DFT results

Within DFT-PBE, In1 Ni2 Y2 [P4/mbm] is found to have a volume of 20.1 Å^3/atom. In2 N3 Sc1 [Cmc21] was studied in DFT-PBEsol, where its volume equals 15.0 Å^3/atom. Within DFT-PBEsol, C1 Ga1 Li1 [F-43m] is found to have a ν (Hill average) of 0.143, a longitudinal sound velocity vl (polycrystalline) of 7.872 km/s, a polycrystalline transverse sound velocity of 5.080 km/s and a θD from elastic constants of 761.9 K. Within MACE-MPA-0 (machine-learned potential), Bi2 Ni1 Ru1 [P-3m1] is found to have a lowest optical phonon frequency at Γ (imaginary shown as negative) of 90.03 cm-1. InGa2P2As [P3m1] was studied in PET-OMat-S (machine-learned potential), where its lowest optical phonon frequency at Γ (imaginary shown as negative) equals 50.60 cm-1. Within PET-OMat-S (machine-learned potential), Ag1 Cu1 La2 Si2 [P-6m2] (-0.8% [0001] uniaxial strain) is found to have a volume of 22.6 Å^3/atom. O1 Sn1 Yb3 [Pm-3m] was studied in DFT-PBE, where its bulk elastic modulus equals 61 GPa. Bi5 Cd1 [P-62m] (at p = 6 GPa) was studied in DFT (r2SCAN) (remark: doubtful), where its DOS near EF (about ±0.2 eV) equals 0.513 states/eV per atom. Within DFT-PBEsol, Pb4 S3 Se2 Sn1 [I4mm] (-0.5% [100] uniaxial strain) is found to have a volume of 26.3 Å^3/atom. Cu1 Pb2 Zr1 [P4/nmm] ((001) plane strained biaxially by +2.4%) was studied in MACE-MPA-0 (machine-learned potential), where its volume equals 22.4 Å^3/atom. Hg3 S2 Se1 [I-4m2] was studied in DFT-PBEsol, where its volume equals 26.6 Å^3/atom. Nowotny–Juza lithium zinc phosphide (+0.75% [110] uniaxial strain) was studied in PET-MAD-S 1.6 (machine-learned potential), where its elastic strain energy equals 0.408 meV/atom and its uniaxial tensile stress (negative in compression) equals 1.055 GPa. Within DFT-PBEsol, Al1 Au1 B7 Fe3 [Pm] is found to have an enthalpy of formation of -0.05 eV per atom. A 2D sheet of Cl2 P2 Ti1 Zr1 (biaxial strain ε∥ = +2%) was studied in PET-OMAD-S (machine-learned potential), where its elastic strain energy equals 8.840 meV/atom and its mean in-plane 2D stress (positive = tensile) equals 2.295 N/m. Within DFT (r2SCAN), Nb1 O5 Ta1 [Pmn21] is found to have a calculated band gap of 2.52 eV. Ba2 Cu1 O6 Sc2 [I4/mmm] was studied in vdW-DF-C09, where its enthalpy of formation equals -2.73 eV per atom. Fe1 In1 O3 [R32] was studied in MACE-MPA-0 (machine-learned potential) (remark: not the ground state), where its bulk elastic modulus equals 168 GPa. Within DFT-PBE, C6 Ni20 Sn3 [Fm-3m] is found to have a highest spin magnetic moment among all atomic sites of 0.000 Bohr magnetons. As measured, Au1 Ga1 Li2 (F-43m) has a volume of 14.81 Å³/atom (diffraction). Au1 Ga1 Li2 [F-43m] was studied in DFT-PBEsol, where its volume equals 14.7 Å^3/atom. Within DFT-PBE, Al2 Be2 In1 Ni1 [Pm] (at p = 12 GPa) is found to have a calculated density of 5.089 g/cm³. Within PET-OMat-S (machine-learned potential), N3 Nb1 Ta1 Ti1 [P-6] is found to have a volume of 11.2 Å^3/atom. Ba1 Hf2 O6 Sr1 [Pmm2] was studied in DFT-PBE, where its me* equals 0.49 m_0. Within DFT-PBEsol, A15 V3Al (FM) is found to have a magnetic moment of 0.00 μB/atom. Within DFT-PBE, O8 Si1 Sn3 [Pmmm] ((010) plane strained biaxially by -2%) is found to have a hole effective mass mh* harmonically averaged over directions of 1.768 m_0, an elastic strain energy of 14.55 meV/atom and a direction-averaged in-plane stress σip (positive for tension) of -10.60 GPa.